First-principles data

* tetragonal Ag2GeMgSe4 (space group I-4), +1.6% uniaxial strain along [100], other dimensions held: B1WC calculated minimum direct band gap 1.481 eV, elastic strain energy 1.262 meV per atom, uniaxial stress (tension positive) 1.078 GPa
* tetragonal PtWZr6 (space group I4/mmm): r2SCAN meta-GGA lowest zone-center optical phonon frequency (negative if imaginary) 98.41 cm⁻¹
* rhombohedral ordered AlAs0.2Sb0.8 (space group R3m): GGA-PBEsol (remark: without LO-TO splitting) highest optical phonon frequency at Γ 353 cm⁻¹
* SC16 AsGa: GGA-PBEsol volume 20.8 Å3/atom [experiment: AsGa (F-43m): volume 22.59 Å³/atom (diffraction)]
* orthorhombic ordered Cd0.4Zn0.6S0.4Se0.6 (space group Imm2), +1% biaxial strain in the (001) plane: r2SCAN meta-GGA volume 23.8 Å3/atom
* monoclinic Bi2CaIn4 (space group C2/m): PET-OMAD-S (machine-learned potential) volume 27.4 Å3/atom
* monoclinic K2Li2O4Th (space group C2/m), -0.75% biaxial strain in the (001) plane: HSE06 hybrid DFT calculated VBM–CBM gap 4.63 eV
* tetragonal CdSc2Zr2 (space group I4/mmm): r2SCAN meta-GGA enthalpy of formation -0.14 eV/atom
* orthorhombic B2HfW (space group Amm2): r2SCAN meta-GGA lattice constant a 3.158 angstrom, b 3.266 angstrom, cell parameter along the c axis 8.822 angstrom, theoretical density 14.01 g/cc, mean NN distance 2.124 angstrom
* trigonal KLiMgTe2 (space group P3m1): HSE06 hybrid DFT calculated minimum direct band gap 2.652 eV, hole conductivity effective mass (directional harmonic mean) 0.649 m_e, Hill shear modulus 13.76 GPa, E_Hill 34.41 GPa, elastic modulus C11 46.01 GPa, elastic modulus C12 17.04 GPa
* tetragonal ordered ZrSi0.5Ge0.5O4 (space group I-4m2), +2% biaxial strain in the (110) plane: QSGW calculated minimum direct band gap 8.164 eV
* tetragonal CGe4Si5 (space group I-4m2): MACE-MPA-0 (machine-learned potential) volume 19.1 Å3/atom
* trigonal AsHf2Zr2 (space group P-3m1): r2SCAN meta-GGA (remark: without LO-TO splitting) highest optical phonon frequency at Γ 249 cm⁻¹
* BiGaSe3 (space group R3m): rVV10 (remark: without LO-TO splitting) highest optical phonon frequency at Γ 195 cm⁻¹
* L12 Pt3Ti: GGA-PBEsol (remark: without LO-TO splitting) highest optical phonon frequency at Γ 177 cm⁻¹
* tetragonal AuBiCu2Se4 (space group I-42m): optB88-vdW (remark: doubtful: it includes the strain energy of another functional's geometry) E_mix (ref. Cu3BiSe4 and Au3BiSe4, both I-42m) 5.818 meV per atom